Simulation summary

Within DFT-PBE, rhombohedral Ga₄BAs₅ (space group R3m) is found to have a volume of 21.8 Å³ per atom.

Ti2Fe4SnC (space group P4/mmm) (at 5 GPa) was studied in SevenNet-l3i5 (machine-learned potential) (remark: doubtful: it relaxed to a cell whose proportions differ from the given one's by over 8%), where its volume equals 11.8 Å³ per atom.

Within CHGNet 0.3.0 (machine-learned potential), orthorhombic NbW₂ (space group Fmmm) is found to have a volume of 16.8 Å³ per atom.

orthorhombic WMoGe₂Si₂ (space group Amm2) was studied in DFT-r2SCAN, where its volume equals 14.2 Å³ per atom.

Within EAM (force field), tetragonal TaNi₂ (space group I4/mmm) (+2.25% biaxial strain parallel to (100)) is found to have a volume of 12.7 Å³ per atom. In the lab, unstrained TaNi2 (I4/mmm) shows a volume of 13.23 Å³/atom (diffraction).

rhombohedral Pb₂SSe (space group R3̄m) was studied in SevenNet-0 (machine-learned potential), where its volume equals 28.6 Å³ per atom.

orthorhombic TiNbGe₂ (space group Cmmm) (-1% biaxial strain parallel to (001)) was studied in DFT-PBEsol, where its volume equals 15.9 Å³ per atom.

Within DFT-PBEsol, rhombohedral Cr₂FeCoO₆ (space group R3) is found to have a volume of 9.3 Å³ per atom.

tetragonal Ti₇C₃N₄ (space group I4mm) (+2% biaxial strain parallel to (001)) was studied in DFT-PBEsol, where its volume equals 9.9 Å³ per atom.

Within vdW-DF-C09, tetragonal YH₂F (space group P4/mmm) is found to have a volume of 19.3 Å³ per atom.

Within DFT-PBEsol, trigonal potassium aluminum molybdate (space group P3̄m1) is found to have a volume of 15.7 Å³ per atom.

Within DFT-PBEsol, La3InC (space group Pm-3m) is found to have a volume of 27.6 Å³ per atom.

tetragonal zirconia (-2% biaxial strain parallel to (001)) was studied in DFT-PBE, where its volume equals 11.2 Å³ per atom. When unstrained ZrO2 (P42/nmc) is measured, the volume is 11.13 Å³/atom (diffraction).

Within DFT-PBE, RbAsF6 (space group R-3) (-0.8% uniaxial strain along [0001]) is found to have a volume of 17.9 Å³ per atom.

Within PET-OMat-S (machine-learned potential), cubic NbMn₂Al (space group Fm3̄m) is found to have a volume of 13.6 Å³ per atom.

Lu6GaAlC2 (space group P4/mmm) was studied in DFT-PBEsol, where its volume equals 20.4 Å³ per atom.

Within DFT-PBE, Ga3P2As (space group P3m1) is found to have a volume of 21.8 Å³ per atom.

Within PET-MAD-S 1.6 (machine-learned potential), monoclinic Hf₂Ti₃NbN₆ (space group C2/m) (-2% biaxial strain parallel to (001)) is found to have a volume of 10.2 Å³ per atom.

hexagonal Ti₂Ga (space group P6₃/mmc) was studied in DFT (LDA), where its volume equals 15.0 Å³ per atom. Measurements on it find a volume of 16.15 Å³/atom (diffraction).

Within PBE+D3(BJ), trigonal Al₃PAs₂ (space group P3m1) (-2.4% biaxial strain parallel to (0001)) is found to have a volume of 21.2 Å³ per atom.

Within WC, cubic diamond (carbon) is found to have a volume of 5.8 Å³ per atom. Experiment gives it a volume of 5.67 Å³/atom (diffraction).

Within DFT-PBEsol, PbZnSSe (space group Pmm2) is found to have a volume of 27.6 Å³ per atom.

face-centered cubic gold was studied in DFT-PBEsol, where its volume equals 17.0 Å³ per atom. As measured, Au (Fm-3m) has a volume of 16.88 Å³/atom (293 K, diffraction).

Within DFT-PBEsol, Nb3Ni3GeSi2 (space group P-62m) (at 12 GPa) is found to have a volume of 12.9 Å³ per atom.